Simulation summary

Within DFT-HSE06, InAlPSb [Pmm2] is found to have a computed min. direct gap of 0.737 eV.
Mg3CdZn2S6 [P3m1] was studied in MS2, where its computed min. direct gap equals 2.299 eV.
A 2D sheet of SrBrI was studied in DFT-PBEsol, where its computed min. direct gap equals 4.478 eV.
GeSc2SeTe3 [#44] (uniaxially strained by +1.5% along [001], zero transverse strain) was studied in DFT-PBEsol (remark: doubtful: the gap is so narrow that the bands may be crossed or inverted), where its computed min. direct gap equals 0.214 eV.
ordered Ga0.75Al0.25Sb [#25] ([010] axis strained uniaxially by +1.5%) was studied in HSE06@PBE, where its computed min. direct gap equals 0.838 eV.
CdHg3Br8 [P-42m] (+1% biaxial strain in the (001) plane) was studied in DFT (LDA), where its computed min. direct gap equals 1.247 eV.
Within HSEsol, K4SbNbO6 [#143] is found to have a computed min. direct gap of 3.951 eV.
ordered Ge0.125Si0.875 [#215] (-2.25% biaxial (001) strain at constant perpendicular cell length) was studied in HSE06@PBE, where its computed min. direct gap equals 0.783 eV.
CsTlFBr [#99] was studied in DFT (LDA), where its computed min. direct gap equals 2.448 eV.
Within r2SCAN0, rutile (titanium dioxide) is found to have a computed min. direct gap of 4.382 eV. Experimentally, it has a smallest direct gap of 3.2 eV (rutile).
HfGeSi2O8 [I-4m2] was studied in DFT-HSE06, where its computed min. direct gap equals 3.247 eV.
Within DFT-HSE06, NaCl-type cesium iodide (+3% (001) biaxial strain) is found to have a computed min. direct gap of 4.864 eV. As measured, unstrained CsI (Pm-3m) has a band gap of 6.2 eV.
Within PBEsol0, GaAlNP [#156] (remark: doubtful: the run may have ended in a false, metastable or unconverged electronic or spin state) is found to have a computed min. direct gap of 0.796 eV.
AlBN2 [#187] (at 3 gigapascals) was studied in LDA (VWN), where its computed min. direct gap equals 2.066 eV.
RbKAl2Cl8 [#65] was studied in DFT (LDA), where its computed min. direct gap equals 3.658 eV.
MoSSe [P-6m2] (-1% uniaxial strain along [11-20]) was studied in GFN1-xTB (tight binding), where its computed min. direct gap equals 0.604 eV.
Within DFT-HSE06, CaCdF4 [P4/mmm] (+1.6% biaxial strain in the (100) plane) is found to have a computed min. direct gap of 6.292 eV.
2H-MoTe2 [P63/mmc] (-2% uniaxial strain along [11-20]) was studied in rev-vdW-DF2, where its computed min. direct gap equals 1.078 eV. Experimentally, unstrained MoTe2 (P63/mmc) has a smallest direct gap of 1.03 eV (room-temperature photoluminescence).
MoSeTe [#187] was studied in DFT-HSE06, where its computed min. direct gap equals 1.066 eV.
Within DFT-HSE06, SbGaN2 [#156] is found to have a computed min. direct gap of 1.167 eV.
Within HSE06@PBE, ordered Hf0.5Zr0.5Cl4 [#3] (-0.75% (001) biaxial strain) is found to have a computed min. direct gap of 5.212 eV.
Within HSE06@PBE, MgZnTe2 [R3m] is found to have a computed min. direct gap of 2.195 eV.
Within DFT-PBE, Cd2SnMgO4 [#99] (at 2.5 gigapascals) is found to have a computed min. direct gap of 0.951 eV.
Within HSE06@PBE, BAlP2 [P-4m2] is found to have a computed min. direct gap of 1.464 eV.
Within HSE06@PBE, GaAlO3 [#161] (at 2.5 gigapascals) is found to have a computed min. direct gap of 5.908 eV. In the lab, GaAlO3 (alloy, R-3c) shows a band gap of 6.45 eV (film, XPS energy-loss onset).
Within PW91, Mg3Sb2 [P-3m1] is found to have a computed min. direct gap of 1.055 eV.
Sr2HfSnO6 [I4/m] (on the lattice of Sr2RuSnO6) was studied in DFT-PBE, where its computed min. direct gap equals 4.386 eV.
Within DFT-PBEsol, GaAl2As3 [#119] ([001] axis strained uniaxially by +2%) is found to have a computed min. direct gap of 1.165 eV.
Ba2SnTiO6 [#38] ([001] axis strained uniaxially by +1%) was studied in DFT-PBE, where its computed min. direct gap equals 2.732 eV.
LaBiAl2O6 [I-42m] was studied in DFT-PBEsol, where its computed min. direct gap equals 2.591 eV.
rock-salt PbTe [Fm-3m] was studied in PBEsol+SOC (remark: doubtful: the gap is so narrow that the bands may be crossed or inverted), where its computed min. direct gap equals 0.099 eV. Measurements on PbTe (Fm-3m) find a smallest direct gap of 0.32 eV (rocksalt, 300 K).
ordered Si0.5Sn0.5O2 [#115] was studied in HSE06@PBE, where its computed min. direct gap equals 3.506 eV.